Calculated properties

Task: estimate the RPBE result for LiMnAu2 (Fm-3m) (at 2 GPa).
Answer: net magnetization 1.05 μB per atom

Q: What does HSEsol give for InPNi2O6 (R3)?
A: The net magnetization is 0.00 μB per atom.

Q: What does PBEsol give for Co2Ni2PtSi3 (Pm)?
A: The net magnetization is 0.15 μB per atom.

Task: estimate the PBE+U result for Na2Cr3BiO8 (R-3m).
Answer: net magnetization 0.00 μB per atom

Q: What does LDA give for VSnS4 (P3m1)?
A: The net magnetization is 0.17 μB per atom.

Task: estimate the revPBE result for MnGa2Al (Fm-3m) (lattice fixed to that of MnPt2Al).
Answer: net magnetization 0.88 μB per atom

Task: estimate the LDA (VWN) result for Co2PtCu4 (R3m).
Answer: net magnetization 0.48 μB per atom

Task: estimate the r²SCAN result for Li2Cr2Al2O7 (P-31c).
Answer: net magnetization 0.00 μB per atom

Q: What does PBEsol give for MnRhGe (P-62m) (uniaxial strain ε = -2% along [1-100])?
A: The net magnetization is 1.28 μB per atom.

Task: estimate the PBEsol result for Fe2IrAl (P4/mmm).
Answer: net magnetization 1.00 μB per atom

Task: estimate the AM05 result for Co7Cu (C2/m) (+1% uniaxial strain along [001]).
Answer: net magnetization 1.41 μB per atom

Task: estimate the PBE+U result for Na2FeC2O6 (R-3).
Answer: net magnetization 0.00 μB per atom

Task: estimate the TPSS result for ferrosoferric oxide (Fe3O4) (Fd-3m) (+1.6% (110) biaxial strain) (remark: not the ground state).
Answer: net magnetization 0.86 μB per atom
Experiment gives unstrained Fe3O4 (inverse spinel (magnetite), Fd-3m) a saturation moment per atom of 0.581 μB (0 K).

Task: estimate the LDA result for Mn3Ni3Sn2 (Pm) (+2.4% uniaxial strain along [100]).
Answer: net magnetization 0.56 μB per atom
As measured, unstrained Ni1.5Mn1.5Sn (alloy, Fm-3m) has a saturation moment per atom of 1 μB (3 K, SQUID M(H) extrapolated from 7 T to zero field).

Q: What does PBE give for Fe13Ge3 (Pm-3m)?
A: The net magnetization is 1.55 μB per atom.

Task: estimate the r²SCAN result for Ag8MnO6 (R-3).
Answer: net magnetization 0.19 μB per atom

Task: estimate the SCAN result for TmNi2Si2 (I4/mmm).
Answer: net magnetization 0.36 μB per atom

Task: estimate the WC result for Fe3Mn6GeSi2 (P-3m1) (-1.5% (0001) biaxial strain).
Answer: net magnetization 0.54 μB per atom

Q: What does PBE+U give for Li3Co4NbO8 (C2/m)?
A: The net magnetization is 0.00 μB per atom.

Task: estimate the LDA result for Ba2CuWO6 (Fm-3m) (applied [110]–[001] shear of +2.4%).
Answer: net magnetization 0.00 μB per atom

Q: What does PBE give for ordered Zr0.25Ti0.75Co (P4/mmm)?
A: The net magnetization is 0.44 μB per atom.

Q: What does BLYP give for Fe2PtPd (Pmmm)?
A: The net magnetization is 1.62 μB per atom.

Task: estimate the LDA result for CrWN2 (R-3m) (on the lattice of CrNbN2).
Answer: net magnetization 0.46 μB per atom

Q: What does RPBE give for Ba2ZrRuO6 (Fm-3m)?
A: The net magnetization is 0.20 μB per atom.